## beta-K2CO3 (C2/c)
HSE06 results
volume: 16.1 Å3/atom
observed: K2CO3 (P21/c): volume = 15.71 Å³/atom (diffraction)

## W5SiB2 (I4/mcm)
a learned potential, quasi-harmonic to first order, on a structure that the potential relaxed and DFT didn't results
axial thermal expansivity (1/c)(dc/dT) at room temperature from an ML potential: 8.2 ×10⁻⁶ K⁻¹

## ZrV2H6 (I4/mmm)
r2SCAN results
maximum atomic magnetic moment μ_max: 1.31 μB
saturation magnetisation μ_0M_s: 0.00 T
magnitude of the spin polarization at the Fermi level: 0.0 %
energy gain of the FM state over the most stable alternative spin configuration: -150 meV per magnetic atom

## SrAg5 (P6/mmm)
phonons alone in r2SCAN, at 300 K results
r2SCAN electron mean free path at room temperature: 15.4 nm